Calculated properties

## lithium aluminum carbide (LiAlC) (space group F4̄3m)
r2SCAN+rVV10 results
volume per atom: 10 A^3/atom

## stangersite (SnGeS₃) (space group P2₁/c)
GGA-PBE results
volume per atom: 28 A^3/atom
experiment: volume = 24.47 Å³/atom (diffraction)

## Li3NiMn2F12 (space group I41md)
r2SCAN+U results
volume per atom: 11 A^3/atom

## Hf-Mn-Pd compound HfMnPd₂ (space group I4/mmm)
r²SCAN results
volume per atom: 16 A^3/atom

## nickel gold antimonide (NiAuSb₂) (space group P3̄m1)
r²SCAN results
volume per atom: 20 A^3/atom

## lithium cobalt(II) phosphate (space group P2₁)
r2SCAN+U results
volume per atom: 12 A^3/atom
experiment: LiCoPO4 (Pnma): volume = 10.12 Å³/atom (298 K, diffraction)

## barium thulium sulfide (BaTm₂S₄) (space group Pnma)
HSE results
volume per atom: 25 A^3/atom

## GaVMo2O6 (space group R3)
r2SCAN+U+rVV10 results
volume per atom: 11 A^3/atom

## YMn2Ge2 (space group I4/mmm)
r2SCAN+rVV10 results
volume per atom: 18 A^3/atom

## bismuth mercury telluride (Bi₂Hg₂Te₃) (space group P3̄m1)
r2SCAN+rVV10 results
volume per atom: 34 A^3/atom

## BiI3-type chromic chloride
r2SCAN+U results
volume per atom: 24 A^3/atom
experiment: CrCl3 (P3212): volume = 22.60 Å³/atom (diffraction)

## potassium iron bromide (KFeBr₄) (space group Pnma)
r2SCAN+rVV10 results
volume per atom: 34 A^3/atom

## calcium yttrium sulfide (Ca₂Y₂S₅) (space group P4/m)
r2SCAN+rVV10 results
volume per atom: 24 A^3/atom

## RbGeIO₆ (space group P312)
r2SCAN+rVV10 results
volume per atom: 15 A^3/atom

## ScHoO₂Br₂ (space group P4mm)
r2SCAN+rVV10 results
volume per atom: 19 A^3/atom

## barium manganese nickel phosphide (Ba₃Mn₄Ni₂P₆) (space group P3̄m1)
r²SCAN results
volume per atom: 21 A^3/atom